When rhombohedral LuCo3 [R-3m, rhombohedral] is calculated with rev-vdW-DF2, the length of lattice vector a is 4.881 Å and the unit-cell parameter c is 23.918 Å. When LuCo3 (R-3m) is measured, a = 4.955, c = 24.101 Å (PuNi3 type, X-ray diffraction).
When PbF2 [Fm-3m] is calculated with revTPSS, the length of lattice vector a is 5.938 Å. When it is measured, a = 5.94 Å (β, fluorite).
When calcium ferrite-type SrIn2O4 is calculated with rVV10, the length of lattice vector a is 9.977 Å, the unit-cell parameter b is 3.332 Å and the unit-cell parameter c is 11.683 Å. Experimentally, it has a = 9.809, b = 3.265, c = 11.449 Å (diffraction, on the paper's own axes).
We ran HSEsol on CsCl-type ScAl and found that its length of lattice vector a is 3.342 Å. Experiment gives it a = 3.45 Å (CsCl type, 298 K).
When spinel CdFe2O4 [Fd-3m] is calculated with PBE, the length of lattice vector a is 8.778 Å. In the lab, it shows a = 8.69 Å (cF56).
When tetragonal BiCuOSe [P4/nmm, tetragonal] is calculated with vdW-DF-cx, the length of lattice vector a is 3.912 Å and the unit-cell parameter c is 8.909 Å. As measured, BiCuOSe (P4/nmm) has a = 3.921, c = 8.913 Å (298 K).
When body-centered cubic Ag3PO4 is calculated with LAK, the length of lattice vector a is 6.114 Å. Experimentally, it has a = 6.01 Å (H2_1, diffraction).
When monoclinic B2S3 is calculated with optB88-vdW, the length of lattice vector a is 3.958 Å, the unit-cell parameter b is 10.771 Å, the unit-cell parameter c is 18.702 Å and the interaxial angle β is 97.84 deg.
We ran r²SCAN0 on orthorhombic SiS2 [Ibam] and found that its length of lattice vector a is 5.809 Å, its unit-cell parameter b is 9.921 Å and its unit-cell parameter c is 5.529 Å. Experiment gives it a = 5.564 Å (structure determination, on the paper's own axes).
We ran r2SCAN on löllingite-type RuAs2 and found that its length of lattice vector a is 5.438 Å, its unit-cell parameter b is 6.210 Å and its unit-cell parameter c is 3.003 Å. When RuAs2 (Pnnm) is measured, a = 5.41, b = 6.17 Å (on the paper's own axes).
When monoclinic YCd4O(BO3)3 [Cm, monoclinic] is calculated with MS2, the length of lattice vector a is 7.908 Å, the unit-cell parameter b is 15.680 Å, the unit-cell parameter c is 3.493 Å and the interaxial angle β is 100.01 deg.
When La3Te4 [I-43d] is calculated with HSE06+D3, the length of lattice vector a is 9.447 Å. As measured, it has a = 9.628 Å (diffraction).
We ran revTPSS on BaGa4Se7 [Pc] and found that its length of lattice vector a is 7.686 Å, its unit-cell parameter b is 6.562 Å, its unit-cell parameter c is 14.808 Å and its interaxial angle β is 121.08 deg. Experimentally, BaGa4Se7 (Pc) has a = 7.625, b = 6.511, c = 14.702 Å (X-ray diffraction, on the paper's own axes).
When monoclinic OsO4 [C2/c, monoclinic] is calculated with SCAN, the length of lattice vector a is 9.326 Å, the unit-cell parameter b is 4.437 Å, the unit-cell parameter c is 8.516 Å and the interaxial angle β is 116.72 deg.
We ran r²SCANh on defect chalcopyrite CdGa2S4 and found that its length of lattice vector a is 5.594 Å and its unit-cell parameter c is 10.194 Å. In experiments on it, a = 5.577, c = 10.08 Å (thiogallate).
When face-centered cubic Au is calculated with OFR2, the length of lattice vector a is 4.097 Å. Measurements on it find a = 4.08 Å (fcc).
When monoclinic TlAsSe2 [P2_1/c, monoclinic] is calculated with revTPSS, the length of lattice vector a is 6.309 Å, the unit-cell parameter b is 23.470 Å, the unit-cell parameter c is 12.192 Å and the interaxial angle β is 105.19 deg.
When skutterudite RhSb3 is calculated with optB88-vdW, the length of lattice vector a is 9.389 Å. When it is measured, a = 9.22 Å (skutterudite, X-ray diffraction).
When Bi2ZnB2O7 [Pba2] is calculated with r2SCAN, the length of lattice vector a is 10.837 Å, the unit-cell parameter b is 11.008 Å and the unit-cell parameter c is 4.905 Å. Experiment gives Bi2ZnB2O7 (Pba2) a = 10.823, b = 11.016, c = 4.884 Å (293 K, diffraction, on the paper's own axes).
We ran PBEsol on La4InSbS9 [P41212] and found that its length of lattice vector a is 10.170 Å and its unit-cell parameter c is 28.055 Å. As measured, La4InSbS9 (P41212) has a = 10.273, c = 28.312 Å (293 K, diffraction).
When lawrencite (FeCl2) is calculated with rVV10, the length of lattice vector a is 3.540 Å and the unit-cell parameter c is 17.418 Å. Measurements on it find a = 3.58, c = 17.55 Å (CdCl2 type, X-ray powder diffraction).
When cubic FeGe is calculated with r2SCAN, the length of lattice vector a is 4.724 Å. In the lab, FeGe (P213) shows a = 4.701 Å (cubic B20, 290 K).
When A15 Ti3Ir is calculated with r²SCAN+rVV10, the length of lattice vector a is 4.989 Å. Experimentally, it has a = 5.01 Å (A15).
We ran vdW-DF3-opt2 on tetragonal Na3PS4 and found that its length of lattice vector a is 6.889 Å and its unit-cell parameter c is 7.031 Å. Experiment gives it a = 6.952, c = 7.076 Å (tetragonal, diffraction).
When ZrSiS [P4/nmm] is calculated with vdW-DF-cx, the length of lattice vector a is 3.536 Å and the unit-cell parameter c is 8.039 Å. As measured, it has a = 3.55 Å (tetragonal).
We ran PBEsol on orthorhombic LiGaSe2 [Pna2_1, orthorhombic] and found that its length of lattice vector a is 6.852 Å, its unit-cell parameter b is 8.237 Å and its unit-cell parameter c is 6.561 Å. In experiments on it, a = 6.832, b = 8.237, c = 6.535 Å (diffraction, on the paper's own axes).
When PbCrO4 [P21/c] is calculated with optB88-vdW, the length of lattice vector a is 6.844 Å, the unit-cell parameter b is 7.468 Å, the unit-cell parameter c is 8.765 Å and the interaxial angle β is 127.34 deg. When PbCrO4 (P21/c) is measured, b = 7.406 Å (4.5 K, time-of-flight neutron powder diffraction, on the paper's own axes).
When ceria (CeO2) [Fm-3m, cubic] is calculated with PBEsol, the length of lattice vector a is 5.398 Å. Measurements on it find a = 5.413 Å (fluorite, powder, XRD).
When monoclinic CsBiGeS4 [P2_1/c, monoclinic] is calculated with SCAN, the length of lattice vector a is 6.631 Å, the unit-cell parameter b is 6.949 Å, the unit-cell parameter c is 19.260 Å and the interaxial angle β is 111.92 deg.
When α-alane (AlH3) is calculated with BLYP, the length of lattice vector a is 4.767 Å and the unit-cell parameter c is 11.848 Å. As measured, it has a = 4.449, c = 11.804 Å (powder).
We ran SCAN on defect chalcopyrite HgIn2Te4 and found that its length of lattice vector a is 6.301 Å and its unit-cell parameter c is 12.515 Å. In experiments on it, a = 6.186, c = 12.37 Å (defect chalcopyrite (uncertain), 298 K).
We ran PBE+D3 on monoclinic KClO3 and found that its length of lattice vector a is 4.679 Å, its unit-cell parameter b is 5.623 Å, its unit-cell parameter c is 7.042 Å and its interaxial angle β is 108.70 deg. As measured, it has a = 4.657, b = 5.591, c = 7.099 Å (single crystal, single-crystal X-ray diffraction, on the paper's own axes).